DFT results

When rhombohedral GaMg2Ge (gallium magnesium germanide) [No. 160] is calculated with PET-OMat-S (machine-learned potential), the mean atomic volume is 21.8 Å³ per atom.
We ran r²SCAN on monoclinic Si6CSn2Ge3 [No. 5] (+1.6% (001) biaxial strain) and found that its mean atomic volume is 21.1 Å³ per atom.
We ran PBEsol on orthorhombic YMnCoGe2 (yttrium manganese cobalt germanide) [No. 22] and found that its mean atomic volume is 15.8 Å³ per atom.
In the lab, unstrained AgGaS2 (I-42d) shows a volume of 21.15 Å³/atom (diffraction). When chalcopyrite silver gallium disulfide (-3% (001) biaxial strain) is calculated with PBEsol, the mean atomic volume is 20.6 Å³ per atom.
When orthorhombic Mg3STe2 [No. 44] is calculated with r²SCAN+D3(BJ)+SOC, the mean atomic volume is 29.1 Å³ per atom.
When LiCu2BiS4 [I-42m] is calculated with HSE12, the mean atomic volume is 21.0 Å³ per atom.
When monoclinic Ba2ZnO2BrCl [No. 8] is calculated with LDA, the mean atomic volume is 21.9 Å³ per atom.
When PtAgZn2 [Fm-3m] is calculated with HSE06, the mean atomic volume is 15.0 Å³ per atom.
We ran HSE06 on W2SO5 [P4mm] (+0.5% biaxial strain in the (110) plane) and found that its mean atomic volume is 19.4 Å³ per atom.
We ran r²SCAN-L on MgZnYSi2 [Pmmm] and found that its mean atomic volume is 18.5 Å³ per atom.
We ran HISS on monoclinic PbZn3S2Se2 [No. 6] and found that its mean atomic volume is 24.2 Å³ per atom.
When orthorhombic EuCa2Zn2 intermetallic [No. 65] is calculated with SOGGA, the mean atomic volume is 28.3 Å³ per atom.
When tetragonal Cd2SeTe [No. 122] (under 0.5 GPa) is calculated with r²SCAN, the mean atomic volume is 31.6 Å³ per atom.
When orthorhombic La4NiIn3 intermetallic [No. 25] is calculated with PBEsol, the mean atomic volume is 28.9 Å³ per atom.
When rhombohedral Sn2Pb3Se2Te3 [No. 160] is calculated with SG4, the mean atomic volume is 30.1 Å³ per atom.
When monoclinic Cd3ZnS3Te [No. 6] is calculated with HSE06, the mean atomic volume is 26.3 Å³ per atom.